Computed values

We ran GFN1-xTB (tight binding) on hexagonal tungsten molybdenum selenide (W₃MoSe₈) [P-6m2, #187] ((0001)-plane biaxial strain: +2.4%) (remark: doubtful: it relaxed to a cell whose proportions differ from the given one's by over 8%) and found that its mean atomic volume is 19.8 Å3/atom.
When IrIn6 [P4/mmm] is calculated with r²SCAN (remark: doubtful), the electronic DOS in a window of about ±0.2 eV centered on the Fermi energy is 0.469 states/eV per atom.
When tetragonal scandium cobalt rhodium silicide (ScCoRhSi₂) [I-4m2, #119] is calculated with PBEsol, the electronic DOS in a window of about ±0.2 eV centered on the Fermi energy is 0.470 states/eV per atom, the arithmetic mean of the Voigt and Reuss shear moduli is 88.48 GPa, the E_VRH is 226.9 GPa, the elastic stiffness coefficient c11 is 265.6 GPa, the elastic stiffness coefficient c12 is 136.3 GPa and the elastic stiffness coefficient c13 is 112.8 GPa.
When fluorite-type SrCl2 [Fm-3m] is calculated with r²SCAN+D3(BJ), the lowest zone-center optical phonon frequency (negative if imaginary) is 145.7 cm^-1.
We ran LDA on beta-GaSe [P6₃/mmc, #194] (under uniaxial strain of +1.5% in the [1-100] direction) and found that its mean atomic volume is 23.8 Å3/atom. As measured, unstrained GaSe (P63/mmc) has a volume of 24.13 Å³/atom (diffraction).
When WFe [Cmmm] is calculated with HSE06 (remark: without LO-TO splitting), the highest phonon wavenumber at q = 0 (without LO–TO splitting) is 287 cm^-1.
We ran PBEsol on rhombohedral P₄SSc₄Zn [R3m, #160] and found that its electron band mass is 3.60 m0.
We ran PET-MAD-S 1.6+D3(BJ) (machine-learned potential) on WSTe [R3m] (-1.5% biaxial strain in the (0001) plane) and found that its mean atomic volume is 20.7 Å3/atom.